Calculated properties

compound; space group; functional; result; experiment
Na3GdBr6; P2_1/c, No. 14; r2SCAN+rVV10; "elastic constant (C44) 8.6 GPa; elastic constant (C55) 7.6 GPa; elastic constant (C66) 12.9 GPa; elastic constant (C15) -0.9 GPa; elastic constant (C25) 0.2 GPa; elastic constant (C35) 2.7 GPa"; -
Ca3Au2Ge; Cmmm; r2SCAN; "electrons per atom (filled shells, Au 5d) 9.8; band centre from the Fermi level (filled shells, Au 5d) -4.57 eV; electrons per atom (filled shells, Ge 4s) 1.8; band centre from the Fermi level (filled shells, Ge 4s) -7.96 eV; electrons per atom (filled shells, Ge 4p) 3.8; band centre from the Fermi level (filled shells, Ge 4p) -1.61 eV"; -
Fe7PtN2; Fm-3m, No. 225; r2SCAN; "states at the Fermi level per eV per atom of its element (Fe 3d) 0.42; states at the Fermi level per eV per atom of its element (Pt 5d) 0.25; states at the Fermi level per eV per atom of its element (N 2p) 0.095"; -
germanium(II) sulfide; P6_3mc, No. 186; r2SCAN+rVV10; "electron density of states mass 1.5 m_e; effective density of conduction states at 300 K 4.6e+19 per cm³; distance to the next conduction band 1.23 eV; hole mass 0.51 m_e; hole density of states mass 1.4 m_e; effective density of valence states at 300 K 4.3e+19 per cm³"; GeS (orthorhombic layered, Pnma): hole mass 1.59 m_e (along b, 77 K, ARPES)